{"compound": "monoclinic Ni3Cu4", "space_group": "C2/m, No. 12", "system": "+1.5% axial strain along [010] at fixed cross-section", "method": "DFT-PBE", "theoretical bandgap energy [eV]": 0.0}
{"compound": "CuVSeTe", "space_group": "Pmm2", "method": "DFT-PBE", "theoretical bandgap energy [eV]": 0.0}
{"compound": "monoclinic WMo2S6", "space_group": "Cm, No. 8", "system": "(001) plane strained biaxially by +3%", "method": "PBE+D3(BJ)", "theoretical bandgap energy [eV]": 0.4}
{"compound": "cubic Sr2TiSnO6", "space_group": "Fm-3m, No. 225", "method": "DFT-PBEsol", "theoretical bandgap energy [eV]": 3.1}
{"compound": "cubic Zr3N4", "space_group": "I-43d, No. 220", "observed": "Zr3N4 (cubic Th3P4 type, I-43d): band gap 1.6 eV (direct; spectroscopy combined with theory, soft X-ray spectroscopy)", "method": "HSE06@PBE", "theoretical bandgap energy [eV]": 2.7}
{"compound": "trigonal InGaN2", "space_group": "P3m1, No. 156", "system": "+1% [0001] uniaxial strain", "observed": "In0.5Ga0.5N (alloy, wurtzite, P63mc): band gap 1.75 eV (film, 295 K, optical absorption)", "method": "PBE+D3(BJ)", "theoretical bandgap energy [eV]": 0.2}
{"compound": "monoclinic Cd2ZnO3", "space_group": "C2/m, No. 12", "system": "lattice parameters set to Sn2ZnO3 values", "method": "DFT-r2SCAN", "theoretical bandgap energy [eV]": 0.0}
{"compound": "CdZnTe2", "space_group": "P3m1", "system": "+1.6% biaxial strain in the (0001) plane", "method": "revPBE", "theoretical bandgap energy [eV]": 1.0}